formula; symmetry; system; theory; remark; net magnetic moment μ [μB/atom]; measured
SrRhO3; Imma; -; DFT (r2SCAN); -; 0.20; -
ErAgTe2; P-421m; -; PBEsol+U; -; 0.75; -
CeAu2Si2; I4/mmm; -; DFT (PBEsol); -; 0.12; -
MnSO4; Cmcm; -; HSEsol; -; 0.83; -
PrRhSi; P4/nmm; -; HISS; -; 0.77; -
BiVCl6; R-3; +1% uniaxial strain along [0001]; BEEF-vdW; -; 0.25; -
BaRuPtO6; P312; -; TM; -; 0.22; -
Co2GaGe; Fm-3m; +2.25% uniaxial strain along [111]; DFT-LDA; -; 0.22; -
Co7Au; Fm-3m; -; revTPSS; -; 1.54; -
Co2Pd6Ni; Fmmm; -0.75% biaxial strain in the (001) plane; DFT (PBEsol); -; 0.75; -
MnTe (manganese(II) telluride); P4/nmm; on the lattice of CoTe; hybrid DFT (HSE06); -; 2.08; -
RuPd2Au6; Immm; -; GAM; doubtful; 0.30; -
Hf5Mn4Cu; P4/mmm; -1.2% uniaxial strain along [110]; SOGGA; -; 0.20; -
FeCo2Ga4; I4/mmm; +2.4% biaxial strain in the (001) plane; DFT (r2SCAN); doubtful; 0.02; -
PuIr3B2; P6/mmm; +0.8% biaxial strain in the (0001) plane; DFT (r2SCAN); -; 0.88; -
Ti2Co7; C2/m; -; DFT (r2SCAN); doubtful; 1.06; -
CrGaB2O6; R-3; +2.25% uniaxial strain along [0001], other dimensions held; DFT (PBEsol); -; 0.30; -
MgAu2CoC; P4/mmm; on the lattice of MgRh2CoC; DFT (PBEsol); -; 0.18; -
Ti2NbVO8; P2/m; +1.5% biaxial strain in the (001) plane; DFT (PBEsol); -; 0.17; -
K2TiFCl4; P4/mmm; -; DFT (PBEsol); -; 0.12; -
Co2InAg3Ru4; Amm2; -; r²SCAN+rVV10; -; 1.04; -
CoCr2Se4; C2/m; -; OFR2; -; 1.00; -
PuGa3; Pm-3m; -; DFT (r2SCAN); -; 0.00; -
ScPtCo2; P4/mmm; spins up-down-up-down; hybrid DFT (HSE06); -; 0.00; -
Rh2CoPtAl4; R-3m; +2% biaxial strain in the (0001) plane; DFT (PBEsol); -; 0.13; -
MnSnGe; I4mm; spins up-up-down-down; DFT (r2SCAN); -; 0.00; -
Co4NiVS8; R3m; -; DFT (r2SCAN); -; 0.21; -
Cs2LiCrH6; P-3m1; spins alternating (10-11) planes; DFT (PBEsol); -; 0.00; -
BaIrPtO6; P312; +1% biaxial strain in the (0001) plane; DFT-LDA; -; 0.25; -
FePt3; I4/mmm; +1.5% biaxial strain in the (001) plane; HSE12s; -; 1.25; unstrained Fe0.25Pt0.75 (alloy, Fm-3m): saturation moment per atom 0.94 μB (4.2 K, magnetization)
CoNiFeCu; Pmm2; +1.5% biaxial strain in the (001) plane; DFT (PBEsol); -; 1.18; -
ErAgPb; P-62m; -; DFT (PBEsol); -; 0.85; -